{"formula": "V₇Cr₆", "sg": "R3̄m", "case": "ε_biax = +3% in the (0001) plane", "xc": "PBEsol", "volume [Å³/atom]": 13}
{"formula": "CdTaNO2", "sg": "P4mm", "xc": "r2SCAN", "volume [Å³/atom]": 13}
{"formula": "MoPO5", "sg": "C2/c", "case": "at 4 GPa", "xc": "N12", "volume [Å³/atom]": 12, "lab value": "MoPO5 (Cc) at ambient pressure: volume = 12.23 Å³/atom (300 K, diffraction)"}
{"formula": "Mo", "sg": "Im-3m", "case": "-1.2% uniaxial strain along [001]", "xc": "AM05", "volume [Å³/atom]": 15, "lab value": "unstrained Mo (Im-3m): volume = 15.59 Å³/atom (diffraction)"}